First-principles data

formula & space group & system & method & remark & result & experiment \\
\hline
Sc2GaAlN4 & C2/m & at 4 GPa & hybrid DFT (HSE06) & - & calculated smallest direct gap 2.798 eV & - \\
BiOS$_{2}$Sb & No. 129 & +1.5% biaxial strain parallel to (001) & rVV10 & - & volume 22.2 Å³/atom & - \\
wurtzite InSb & - & -1.5% biaxial strain parallel to (0001) & DFT-PBEsol & without LO-TO splitting & top optical phonon 181 cm-1 & unstrained InSb (F-43m): highest zone-centre phonon 179.5 cm⁻¹ (300 K, THz-TDS and far-FTIR reflectivity) \\
Ag7In & Fm-3m & - & revTPSS & - & calculated band gap 0.00 eV & - \\
Ti5Te & Cmmm & at 4 GPa & DFT-PBEsol & - & density 6.128 g/cm³; mean distance to the nearest neighbour 2.780 Å; change in volume -3.043 % & - \\
Cr$_{3}$MoTi$_{2}$ & No. 166 & - & OFR2 & - & density of states within about 0.4 eV of the Fermi level 0.680 states/eV per atom; energy of mixing from TiCr2 and TiMo2 in the Fd-3m structure 28.27 meV/atom & - \\
Co$_{2}$Si$_{4}$VWZr$_{2}$ & No. 21 & - & DFT-PBEsol & - & energy of mixing from ZrWCoSi2 and ZrVCoSi2 in the I-4m2 structure 2.235 meV/atom; Poisson's ratio (Hill average) 0.364; longitudinal speed of sound in a polycrystal 5.889 km/s; transverse speed of sound in a polycrystal 2.722 km/s; elastic Debye temperature 373.2 K & - \\
Cu$_{4}$K$_{4}$S$_{3}$Se & No. 44 & +1.2% biaxial strain parallel to (010) & DFT (r2SCAN) & - & energy relative to the unstrained cell 2.758 meV/atom; mean in-plane stress, positive in tension 1.633 GPa & - \\
SeTeV$_{4}$ & No. 74 & - & BEEF-vdW & - & volume 18.1 Å³/atom & - \\
Sn$_{2}$TiZr$_{5}$ & No. 139 & - & HISS & - & calculated band gap 0.00 eV & - \\
Ge$_{2}$N$_{2}$O & No. 44 & +1.6% biaxial (001) strain at constant perpendicular cell length & DFT (LDA) & - & energy relative to the unstrained cell 5.146 meV/atom; mean in-plane stress, positive in tension 3.917 GPa & - \\
Ni$_{6}$TiZr & No. 65 & - & hybrid DFT (HSE06) & without LO-TO splitting & top optical phonon 257 cm-1 & - \\
MoGaB4 & Immm & - & DFT (r2SCAN) & - & density of states within about 0.2 eV of the Fermi level 0.367 states/eV per atom; Drude plasma energy (mean over directions) 5.852 eV; resistivity times mean free path, ρλ (mean over directions) 8.615 10⁻¹⁶ Ω m² & - \\
Sc4HfTiCo6 & I4/mmm & - & vdW-DF2 & - & net moment 0.21 μB/atom & - \\
C$_{2}$F$_{4}$Lu$_{3}$Y & No. 8 & - & DFT (r2SCAN) & doubtful & hole mass (harmonic mean over directions) 0.930 m_e & - \\
half-Heusler CoSnTa & - & - & DFT-PBEsol & without LO-TO splitting & top optical phonon 263 cm-1 & - \\